Computed values

DD-r2SCANH run on In7P3As4 in R3, #146, Sn-for-As substitution (site 2 of 2), 1-in-8 replacement finished: theoretical widest gap near the Fermi level = 0.229 eV, net spin moment of the cell = 1 μB, largest spin moment on one atom = 0.122 μB
r²SCAN run on HfTiTaPd in P4mm, #99, W-for-Ti substitution, 1-in-8 replacement finished: density of states within about 0.4 eV of the Fermi level = 0.859 states/eV per atom
DFT-LDA run on magnesium dioxide in Pa-3, #205, Lu-for-Mg substitution, 1-in-16 replacement finished: theoretical widest gap near the Fermi level = 2.695 eV, theoretical gap between filled and empty levels = 0.000 eV [measured: MgO2 (Pa-3): optical gap 4.41 eV (nanostructure, UV-Vis absorption)]
GGA-PBEsol run on Cd5HgSe5Te in Cm, #8, neutral Se vacancy defect (site 3 of 5), 36-site supercell finished: mean outward shift of the defect site's first shell of neighbours = -0.343 Å, largest shift of a host atom = 0.829 Å
r²SCAN run on Ti3Bi in Pm-3n, #223 finished: density of states within about 0.4 eV of the Fermi level = 1.424 states/eV per atom
GAM run on Hf2AgCu (1 1 0) surface in P4mm, #99, d_slab = 14.1 Å (remark: doubtful: it includes the strain energy of another functional's geometry) finished: surface energy = 1.95 J/m²
GGA-PBEsol run on BaNb4O6 in P4/mmm, #123, Ca-for-Ba substitution, 1-in-4 replacement finished: substitution energy = 0.95 eV
GGA-PBEsol run on Heusler FeCo2Ge, Pd-for-Co substitution, 1-in-16 replacement finished: density of states within about 0.4 eV of the Fermi level = 1.073 states/eV per atom, spin polarisation near the Fermi level = -63.92 %, net spin moment of the cell = 42.07 μB, largest spin moment on one atom = 2.818 μB